{"compound": "CeCu2Ge2", "space_group": "I4/mmm", "system": "(001) biaxial strain, ε = +1.5%", "method": "GGA-PBE", "average volume per atom [A^3/atom]": 18.0}
{"compound": "cubic SrTiO3", "system": "(001) biaxial strain, ε = +3%", "experiment": "unstrained SrTiO3 (Pm-3m): volume 11.91 Å³/atom (diffraction)", "method": "GGA-PBEsol", "average volume per atom [A^3/atom]": 12.3}
{"compound": "NbAl", "space_group": "P-6m2", "method": "PET-OMat-S (machine-learned potential)", "average volume per atom [A^3/atom]": 17.5}
{"compound": "MoSeTe", "space_group": "R3m", "system": "(0001) biaxial strain, ε = -1%", "method": "DFT-LDA", "average volume per atom [A^3/atom]": 21.4}
{"compound": "WMoSe2Te2", "space_group": "P3m1", "method": "rev-vdW-DF2", "average volume per atom [A^3/atom]": 22.9}
{"compound": "B2 NiMn", "space_group": "Pm-3m", "system": "ε_[111] = -4.5%, uniaxial", "experiment": "unstrained NiMn (Pm-3m): volume 13.23 Å³/atom (diffraction)", "method": "GGA-PBEsol", "average volume per atom [A^3/atom]": 11.6}
{"compound": "Ba2HfTaO6", "space_group": "P4/mmm", "system": "ε_[001] = -1.2%, uniaxial", "method": "PET-MAD-S 1.6 (machine-learned potential)", "average volume per atom [A^3/atom]": 14.0}
{"compound": "perovskite-type RbNbO3", "space_group": "Amm2", "system": "(001) biaxial strain, ε = -4.5%", "experiment": "unstrained RbNbO3 (Amm2): volume 13.63 Å³/atom (300 K, diffraction)", "method": "GGA-PBE", "average volume per atom [A^3/atom]": 13.7}
{"compound": "Mg2ZnO3", "space_group": "P-3m1", "method": "SevenNet-l3i5+D3(BJ) (machine-learned potential)", "average volume per atom [A^3/atom]": 9.5}
{"compound": "SnPbZrTiO6", "space_group": "Imm2", "system": "-2.4% biaxial strain in the (001) plane", "method": "PET-OMAD-S (machine-learned potential)", "average volume per atom [A^3/atom]": 13.4}
{"compound": "AgPb", "space_group": "Pm-3m", "method": "PET-OMat-S (machine-learned potential)", "average volume per atom [A^3/atom]": 24.5}
{"compound": "Co7Ge4", "space_group": "P-6m2", "system": "(0001) biaxial strain, ε = +0.5%", "method": "SevenNet-0 (machine-learned potential)", "average volume per atom [A^3/atom]": 12.5}